Calculated properties

Crystal	Space group	System	Method	Remark	Cell volume per atom [A^3/atom]	experiment
TiCrBi	P-62m	-	GGA-PBE	doubtful	19.6	-
MgW	Cmmm, no. 65	+1.5% biaxial strain in the (001) plane	PET-OMAD-S (machine-learned potential)	-	17.0	unstrained MgW (P2/c): volume = 32.58 Å³/atom (diffraction)
Mg5Se7Zn2	Immm, no. 71	-	SevenNet-l3i5 (machine-learned potential)	-	20.5	-
ordered Ba0.5Sr0.5TiO3	Amm2, no. 38	-1% uniaxial strain along [100]	GGA-PBEsol	-	12.2	-
InGa3O6	R-3	R-3 order with 50% unlike pairs	GGA-PBE	-	10.8	-
HfO6SnZn2	R3, no. 146	-2% biaxial strain in the (0001) plane	MACE-MPA-0 (machine-learned potential)	-	11.6	-
GeNiPtSi	Pmn21, no. 31	-	revPBE	-	14.9	-
rock-salt PbTe	Fm-3m	+1% biaxial strain in the (001) plane	PET-OMat-S (machine-learned potential)	-	36.1	unstrained PbTe (Fm-3m): volume = 33.90 Å³/atom (diffraction)
Li2TaNbO6	C2/c	-	r²SCAN+rVV10	-	11.7	-
wurtzite AlAs	P63mc	+3% biaxial strain in the (0001) plane	PBE+D3(BJ)	-	23.9	unstrained AlAs (F-43m): volume = 22.67 Å³/atom (diffraction)
CuAl4	Ccce	at 10 GPa	GGA-PBEsol	-	15.0	-
ordered Hf0.5Zr0.5MoN2	C2, no. 5	-	PET-OMat-S (machine-learned potential)	-	10.9	-
Cr3MnSi4	R3, no. 146	-0.8% biaxial strain in the (0001) plane	LDA	-	11.3	-
β-gallium(II) sulfide	-	-	vdW-DF-C09	-	21.6	volume = 21.57 Å³/atom (diffraction)
Ag6CuLiO4	C2, no. 5	-	GGA-PBE	doubtful: the cell's symmetry or starting geometry may have kept it from a lower structure	14.8	-
CoHfNiSi2	I-4m2, no. 119	-	GGA-PBE	-	13.5	-
AlIn2N3	P3m1, no. 156	-	GGA-PBEsol	-	13.8	-
Mo7Ta	C2/m, no. 12	at 4 GPa	r²SCAN	-	15.7	-
ordered MgS0.25Se0.25Te0.5	R3m, no. 160	-	GGA-PBE	-	29.4	-
ordered Zn0.5Hg0.5S	P-4m2, no. 115	-	r²SCAN+D4	-	22.3	-
C6SiTa5V2	R3m, no. 160	+2% biaxial strain in the (0001) plane	GGA-PBEsol	-	11.5	-
B2InN2P	P3m1, no. 156	-	rev-vdW-DF2	-	10.3	-
Mn2GaAlGe2	P4mm	-2.4% biaxial strain in the (110) plane	MACE-MPA-0 (machine-learned potential)	-	14.5	-
CN3Nb4	P3m1, no. 156	P3m1 order with 25% unlike pairs	LDA	-	10.7	-
1T-hafnium disulfide	P-3m1, no. 164	-	optB88-vdW	-	22.2	-
AgCrCsF6	Imma, no. 74	-	PBE+U	-	17.8	-
TiSnS4	Cm	-	PBE+D3(BJ)	-	20.7	-
silica	P1, no. 1	+1% biaxial strain in the (001) plane	Tersoff (force field)	-	18.8	unstrained SiO2 (P1): volume = 14.74 Å³/atom (diffraction)
dhcp palladium	-	-	TPSS	-	14.9	Pd (Fm-3m): volume = 14.75 Å³/atom (diffraction)
AlCu3In2O6	C2/m, no. 12	+3% biaxial strain in the (001) plane	SevenNet-0 (machine-learned potential)	-	13.3	-
zinc-blende manganese mononitride	-	+1% biaxial strain in the (110) plane	GGA-PBEsol	-	9.3	-
HfN6Ti5	C2/m, no. 12	-0.8% uniaxial strain along [100]	GGA-PBEsol	-	9.7	-